Calculations on Nb₄AlC₃ MAX phase with DFT-PBEsol yield a calculated E_gap of 0.00 eV. Measurements on it find a band gap of 0 eV (Ti4AlN3 type, metallic, no gap).
Calculations on ordered Sc₀.₈In₀.₂N (space group C2/m) (+0.8% biaxial strain in the (001) plane) with PET-MAD-S 1.6 (machine-learned potential) yield a strain energy of 1.855 meV per atom and a ⟨σ_∥⟩ (tension positive) of 3.144 GPa.
With DFT (LDA), we obtain for PbCd₅S₂Se₄ (space group Cm) (+1.5% uniaxial strain along [010], other dimensions held) (remark: doubtful) a hole eff. mass (directional harmonic avg.) of 0.890 m0.
With SevenNet-l3i5 (machine-learned potential), we obtain for Hf4ZrCN4 (space group R3m) a heat of formation of -1.65 eV per atom.
With rigid-ion Morse (force field), we obtain for Zr₂GeO₆ (space group P3̄m1) a G_VRH of 116.1 GPa, a VRH-averaged elastic modulus E of 307.4 GPa, a C11 of 416.2 GPa, a C12 of 196.9 GPa, a C13 of 239.4 GPa and a C33 of 432.0 GPa.
Calculations on zinc-blende Si₀.₅Ge₀.₅ (space group F4̄3m) (at 2 GPa) with DFT-PBEsol yield a cell volume per atom of 21.0 Å3/atom.
Calculations on AlGa₂P₃ (space group I4̄m2) (+1% biaxial strain in the (001) plane) with DFT-PBEsol yield an electron effective mass m* of 0.37 m0.
With WC, we obtain for hexagonal close-packed Ni (at 4.5 GPa) a cell volume per atom of 10.3 Å3/atom. As measured, Ni (Fm-3m) at ambient pressure has a volume of 10.94 Å³/atom (293 K, diffraction).
With DFT-PBE, we obtain for AlSbO₄ (space group P3₁21) (at 6 GPa) an electron effective mass m* of 0.41 m0.
Calculations on LiVF₄ (space group I4₁/a) (spins ferromagnetic) with revPBE yield a maximum atom-resolved spin moment of 1.836 μB.
Calculations on ordered SnZr₀.₅Ti₀.₅O₃ (space group P4/mmm) (at 12 GPa) with GLLB-SC yield a calculated E_gap of 2.26 eV.
With DFT-r2SCAN, we obtain for AlCu (space group Pm3̄m) a cell volume per atom of 12.9 Å3/atom. Experimentally, AlCu (C2/m) has a volume of 14.03 Å³/atom (diffraction).